PBE predicts that ordered W$_{0.5}$Mo$_{0.5}$S$_2$ [#12] has a computed lowest direct band-gap energy E$_{dir}$ of 1.609 eV. In the lab, W0.5Mo0.5S2 (alloy, P63/mmc) shows a smallest direct gap of 1.86 eV (300 K, A exciton transition energy, exciton binding not added). PBE predicts that a (10$\bar{1}$0)-oriented surface of copper hydride (CuH) [#186] (9.8 Å film) has a computed lowest direct band-gap energy E$_{dir}$ of 1.242 eV. r²SCAN gives an ordered Mg$_{0.5}$Cd$_{0.5}$Se(1 1 0) slab [#122] (4.2 Å film) a computed lowest direct band-gap energy E$_{dir}$ of 2.908 eV. HSE06@PBE gives a (11$\bar{2}$0)-oriented surface of indium fluoride (InF$_3$) [#167] (13.5 Å film) a computed lowest direct band-gap energy E$_{dir}$ of 5.154 eV. Experiment gives bulk InF3 (R-3c) a band gap of 8.2 eV. HSE06@PBE predicts that the hafnium zirconium sulfide Hf$_2$ZrS$_6$ [#12] has a computed lowest direct band-gap energy E$_{dir}$ of 1.922 eV. HSE06@PBE predicts that a two-dimensional crystal of bismuth sulfide (Bi$_2$S$_3$) [#166] (1 layer) has a computed lowest direct band-gap energy E$_{dir}$ of 2.021 eV. In the lab, Bi2S3 (Pnma) shows a smallest direct gap of 1.7 eV (electrodeposited film). PBE predicts that a CdSnSeTe(11$\bar{2}$0) slab [#160] (8.7 Å film) has a computed lowest direct band-gap energy E$_{dir}$ of 1.230 eV. HSE06@PBE predicts that an ordered Ge$_{0.25}$Si$_{0.75}$(11$\bar{2}$0) slab [#156] (7.7 Å film, hydrogen-capped) has a computed lowest direct band-gap energy E$_{dir}$ of 2.720 eV. PBEsol gives a (11$\bar{2}$0)-oriented surface of sodium lutetium sulfide (NaLuS$_2$) [#166] (7.7 Å film) a computed lowest direct band-gap energy E$_{dir}$ of 2.508 eV. r²SCAN predicts that a two-dimensional crystal of boron nitride (BN) [#42] (5 layers) has a computed lowest direct band-gap energy E$_{dir}$ of 5.075 eV. In experiments on BN (hexagonal (h-BN), P63/mmc), the smallest direct gap is 6.4 eV (film, 300 K, photocurrent spectroscopy). PBEsol predicts that a monoclinic aluminum niobate(0 0 1) slab (12.3 Å film) has a computed lowest direct band-gap energy E$_{dir}$ of 3.396 eV. PBE gives R-niobium pentoxide a computed lowest direct band-gap energy E$_{dir}$ of 2.881 eV. Experimentally, Nb2O5 (orthorhombic, Pbam) has a band gap of 3.5 eV.